With r2SCAN meta-GGA, we obtain for CaCrO4 (space group Cmcm, #63) a mean atomic volume of 14 Å^3/atom. In the lab, CaCrO4 (I41/amd) shows a volume of 13.89 Å³/atom (diffraction).

Calculations on Hf6PdSe2 (space group P-62m, #189) with r2SCAN meta-GGA yield a ρ × λ (worst axis) of 138 ×10⁻¹⁶ Ω m².

Calculations on Y4Ru2Pd (space group R-3m, #166) with r2SCAN meta-GGA yield a mean atomic volume of 23 Å^3/atom.

Calculations on K2CaP2O6 (space group C2/m, #12) with HSE06 hybrid DFT yield a theoretical min. direct gap of 7.21 eV and a theoretical electronic band gap E_g with SOC included of 6.57 eV.